Formula	Space group	experiment	Theory	Result
CsSc7Ir4Pt4Al3Te2	Pmmm	-	r2SCAN	E_form -1.2 eV per atom
Y4V3SiO16	P-4m2	-	r2SCAN+U	bulk elastic modulus 140 GPa
Mg3Be8Al6Si2N16	P-3m1	-	HSE06 with spin-orbit coupling where it matters, over all directions	average electron effective mass 0.64 m₀
KLa3Te4	P63/mmc, no. 194	-	r2SCAN+rVV10	density ρ 5.57 g/cc; formation energy with respect to competing phases 11 meV atom⁻¹; cohesive energy (E_coh) 4.74 eV per atom; electronic density of states at the Fermi level N(EF) 0.45 per eV per atom
Ni8Zn3In3Sn10	R3m	-	r2SCAN	bulk elastic modulus 99 GPa
NbW2B(150) surface	Cmcm, no. 63	-	PBEsol	work function φ 4.6 eV
Hf2Te	P4/nmm, no. 129	-	r2SCAN+rVV10	net magnetization 0.0 μ_B/atom
Ni4GaSi7	Cm, no. 8	-	r2SCAN	net magnetization 0.0 μ_B/atom
ordered Zr0.5Ti0.5N(10-12) surface	P63/mmc, no. 194	-	r2SCAN	work function φ 3.8 eV
Zr9Ta3Pd32Al14	Cmm2	-	r2SCAN	cell volume per atom 16 Å^3/atom
TiW4	I4/m, no. 87	-	r2SCAN	net magnetization 0.0 μ_B/atom
CsRh14Te2	P4/mmm, no. 123	-	r2SCAN+rVV10	density ρ 10.35 g/cc; formation energy with respect to competing phases 57 meV atom⁻¹; cohesive energy (E_coh) 5.26 eV per atom; electronic density of states at the Fermi level N(EF) 1.02 per eV per atom
Hg2(S2)(SO4)	C2, no. 5	-	r2SCAN+rVV10	cell volume per atom 17 Å^3/atom
Sr3Al2O5F2	I4/mmm, no. 139	-	HSE06	net magnetization 0.0 μ_B/atom
MgZnO2	P4/nmm	MgZnO2 (alloy, P63mc): band gap = 4.5 eV (film)	QSGW with the vertex	QP energy gap at the vertex-corrected QSGW level 5.21 eV; vertex-corrected QSGW direct band gap 6.36 eV
Mo6TlB6	P-4m2	-	r2SCAN	E_form -0.4 eV per atom